DFT results

With GGA-PBE, we obtain for Al6Ag2ZnNb4Si3 (space group Pmm2) an atomic volume of 16.0 Å³ per atom.
With GGA-PBE, we obtain for Zn2HgCd2S5 (space group R3m) an atomic volume of 23.8 Å³ per atom.
With GGA-PBEsol, we obtain for Hg5STe4 (space group Imm2) an atomic volume of 32.6 Å³ per atom.
Calculations on L10 NiPt (space group P4/mmm) with GGA-PBE yield an atomic volume of 13.4 Å³ per atom.
Calculations on RuOCl2 (space group Immm) with PBE+D3(BJ) yield an atomic volume of 18.4 Å³ per atom.
With PET-OMat-S (machine-learned potential), we obtain for A-type gadolinium oxide an atomic volume of 14.5 Å³ per atom. Experimentally, Gd2O3 (Ia-3) has a volume of 15.70 Å³/atom (diffraction).
With MACE-MPA-0 (machine-learned potential), we obtain for HfZrSiGeO8 (space group I-4) an atomic volume of 10.4 Å³ per atom.
Calculations on Pd2SrAs2 (space group I4/mmm) with MACE-MPA-0 (machine-learned potential) yield an atomic volume of 20.3 Å³ per atom.
With GGA-PBE, we obtain for Au3K3Sb2 (space group R-3m) an atomic volume of 31.9 Å³ per atom. As measured, it has a volume of 29.83 Å³/atom (diffraction).
Calculations on SbVN2Cl2 (space group R3m) with PBE+D3(BJ) yield an atomic volume of 16.2 Å³ per atom.
With GGA-PBE, we obtain for In4AsP3 (space group P-43m) an atomic volume of 27.2 Å³ per atom.
Calculations on Cd3SSe2 (space group Immm) with r²SCAN yield an atomic volume of 22.1 Å³ per atom.
With GGA-PBE, we obtain for InScS3 (space group P63/mmc) an atomic volume of 23.5 Å³ per atom.
Calculations on VInC2 (space group P6_3mc) with PET-OMat-S (machine-learned potential) yield an atomic volume of 14.1 Å³ per atom.
With PBE+D3(BJ), we obtain for Bi4Se2S3Te (space group Cm) an atomic volume of 27.6 Å³ per atom.
Calculations on WMo2O9 (space group Cmmm) with GGA-PBEsol yield an atomic volume of 14.9 Å³ per atom.
Calculations on ZnCd3Se4 (space group Amm2) with GGA-PBEsol yield an atomic volume of 26.7 Å³ per atom.
With DFT-LDA, we obtain for PdNi (space group R-3m) an atomic volume of 12.4 Å³ per atom.
Calculations on NiTiSi2 (space group Pmn2_1) with GGA-PBEsol yield an atomic volume of 12.7 Å³ per atom.
Calculations on Sb2SSeTe (space group R3m) with DFT-LDA yield an atomic volume of 26.2 Å³ per atom.
Calculations on W2VSi6 (space group C2/m) with r²SCAN yield an atomic volume of 13.1 Å³ per atom.
With RPBE, we obtain for ZrHfGe2O8 (space group I-4m2) an atomic volume of 12.4 Å³ per atom.
Calculations on wurtzite GeC (space group P63mc) with DFT-LDA yield an atomic volume of 11.7 Å³ per atom.
Calculations on ZnCdSe2 (space group P-4m2) with GGA-PBE yield an atomic volume of 26.6 Å³ per atom.
Calculations on fcc ruthenium with GGA-PBEsol yield an atomic volume of 13.4 Å³ per atom. In experiments on Ru (P63/mmc), the volume is 13.57 Å³/atom (diffraction).
With GGA-PBEsol, we obtain for cubic zirconium trialuminide an atomic volume of 16.9 Å³ per atom. Measurements on ZrAl3 (I4/mmm) find a volume of 17.28 Å³/atom (diffraction).
Calculations on antimony trisulfide (space group Pnma) with DFT-LDA yield an atomic volume of 23.0 Å³ per atom. In experiments on it, the volume is 24.37 Å³/atom (diffraction).
Calculations on AlScN2 (space group R-3m) with GGA-PBEsol yield an atomic volume of 9.8 Å³ per atom.
With SevenNet-0+D3(BJ) (machine-learned potential), we obtain for W2MoS3Se3 (space group Cm) an atomic volume of 18.7 Å³ per atom.
Calculations on GaAl5PAs2Sb3 (space group Pm) with PET-OMat-S (machine-learned potential) yield an atomic volume of 26.2 Å³ per atom.
With MACE-MPA-0 (machine-learned potential), we obtain for ScYSi2O7 (space group C2) an atomic volume of 12.5 Å³ per atom.
Calculations on ZnCdO2 (space group R3m) with MACE-MPA-0 (machine-learned potential) yield an atomic volume of 14.6 Å³ per atom.